crystal; symmetry; case; experiment; method; remark; result
NbTaN; P4/nmm; -; -; DFT (r2SCAN); -; "bulk resistivity × MFP, basal plane 7.099 10⁻¹⁶ Ω m²; ρλ product along [001] 34.99 10⁻¹⁶ Ω m²; Poisson's ratio (Voigt–Reuss–Hill average) 0.314; polycrystalline longitudinal sound velocity 5.888 km/s; v_t (polycrystal) 3.065 km/s; Debye temperature Θ_D from the average sound velocity 433.3 K"
NaNCO; R3m; biaxial ε_∥ = +2%, (0001) plane; -; optB88-vdW; -; effective mass of electrons 0.65 mₑ
chalcopyrite CGSe; -; -; band gap = 1.7 eV (chalcopyrite); mBJ; -; calculated E_g (direct) 1.032 eV
ordered In0.5Ga0.5P; P3m1; +1.2% strain applied along the [0001] axis; -; DFT (PBEsol); -; "C33 155.2 GPa; C44 32.27 GPa; strain energy 1.361 meV atom⁻¹; uniaxial stress (+ tensile, − compressive) 1.713 GPa; Poisson's ratio (Voigt–Reuss–Hill average) 0.266; polycrystalline longitudinal sound velocity 5.247 km/s"
Mg2BaSb2; P-3m1; at 4.5 gigapascals; -; LDA (VWN); -; calculated E_g (direct) 1.483 eV
body-centered cubic elemental sodium; -; at 6 gigapascals; Na (bcc, Im-3m) at ambient pressure: C44 = 4.2 GPa, Poisson's ratio = 0.34 (298 K, annealed); DFT (PBEsol); -; "C44 11.72 GPa; Poisson's ratio (Voigt–Reuss–Hill average) 0.403"
c-boron nitride; -; -1.5% strain applied along the [110] axis; unstrained BN (cubic, F-43m): band gap = 6.0 eV (uncertainty 0.5 eV, X-ray emission spectra); GW (G₀W₀@PBE); -; calculated electronic band gap 5.91 eV
zinc-blende AlP; F-43m; +2.4% biaxial strain in the (001) plane; unstrained AlP (F-43m): band gap = 2.45 eV (300 K, indirect absorption edge); GW (G₀W₀@PBE); -; calculated electronic band gap 2.03 eV
ordered Ta0.5Nb0.5Ru; P4/mmm; -; -; PET-OMAD-S (machine-learned potential); without LO-TO splitting; top zone-centre optical mode 215 cm-1
CuCaS2; P4/mmm; -; -; DFT (r2SCAN); -; cell volume per atom 19.9 Å³/atom
Heusler SnNi2Lu; Fm-3m; -; -; DFT (PBEsol); without LO-TO splitting; top zone-centre optical mode 173 cm-1
GaBP2; P-4m2; -; -; PET-OMAD-S (machine-learned potential); -; ΔH_f -0.22 eV/atom
B2NP; Amm2; -1.5% strain applied along the [100] axis; -; PBE+D3(BJ); -; cell volume per atom 10.4 Å³/atom
VCoSi; F-43m; -; -; DFT (PBEsol); -; "length of lattice vector a 5.362 Å; theoretical density 5.945 g/cm3; average nearest-neighbor distance 2.322 Å"
PtIr; P-6m2; -; -; DFT (PBEsol); -; ΔH_f 0.18 eV/atom
TaWC; P3m1; on the lattice of TaNbC; -; PET-OMAD-S (machine-learned potential); without LO-TO splitting; top zone-centre optical mode 629 cm-1
tetragonal PbTiO3; P4mm; +2.4% biaxial strain in the (001) plane; -; optB88-vdW; -; "strain energy 8.844 meV atom⁻¹; mean biaxial stress (tension positive) 5.010 GPa"
In2Au; Fm-3m; +3% biaxial strain in (111), no Poisson relaxation; -; PET-MAD-S 1.6 (machine-learned potential); -; "strain energy 16.45 meV atom⁻¹; mean biaxial stress (tension positive) 3.423 GPa"
perovskite potassium trifluoromagnesate; Pm-3m; at 9 gigapascals; -; PW91; doubtful; hole conductivity effective mass (directional harmonic mean) 2.362 mₑ
half-Heusler SnPdZr; -; -; -; PET-MAD-S 1.6+D3(BJ) (machine-learned potential); -; "mean phonon thermal conductivity κ_ph at a temperature of 300 K 17.58 W m-1 K-1; Tr(κ_L)/3 at 300 K with zero isotopic mass variance 18.72 W m-1 K-1"
NaNGeO; R3m; -; -; DFT (PBEsol); "doubtful; without LO-TO splitting"; top zone-centre optical mode 1012 cm-1
ordered Ga0.5Al0.5N; P3m1; +3% biaxial strain in (0001), no Poisson relaxation; -; GW (G₀W₀@PBE); -; calculated E_g (direct) 3.753 eV
IrRuWTi; P4mm; -; -; DFT (PBE); doubtful: it includes the strain energy of another functional's geometry; ΔH_f -0.19 eV/atom
α2-trititanium aluminide; -; -; volume = 16.72 Å³/atom (300 K, diffraction); DFT (PBEsol); -; cell volume per atom 16.1 Å³/atom
CdZn3O4; Cm; -; -; WC; -; ΔH_f -1.41 eV/atom
face-centered cubic iridium; -; -; resistivity = 4.71 μΩ cm (ccp, 273 K); DFT (r2SCAN); -; intrinsic resistivity at 300 K 4.7 micro-ohm cm
wurtzite Si0.5Ge0.5; -; biaxial ε_∥ = +2.4%, (0001) plane; -; hybrid DFT (HSE06); -; calculated E_g (direct) 0.677 eV
3C-carborundum; F-43m; -; volume = 10.35 Å³/atom (diffraction); SCAN; -; cell volume per atom 10.3 Å³/atom
Ta; Im-3m; -; volume = 18.01 Å³/atom (diffraction); revPBE; -; cell volume per atom 18.5 Å³/atom
fluorite-type Sn2Pt; Fm-3m; -; -; PBE+SOC; -; "D(E) averaged from about 0.2 eV below to about 0.2 eV above E_F 0.354 states/eV per atom; mean Fermi speed 8.310 10⁵ m/s"
Nb2WTa; F-43m; -; -; DFT (r2SCAN); -; "lowest zone-center optical phonon frequency (negative if imaginary) 160.7 cm-1; electron-phonon coupling parameter 0.731; electronic MFP λ_e (T = 300 K) 5.131 nm"
marcasite-type ruthenium diarsenide; -; -; thermal conductivity = 16 W/(m K) (polycrystal, 295 K, laser flash); PET-OMat-S (machine-learned potential); -; "mean phonon thermal conductivity κ_ph at a temperature of 300 K 27.22 W m-1 K-1; Tr(κ_L)/3 at 300 K with zero isotopic mass variance 28.92 W m-1 K-1"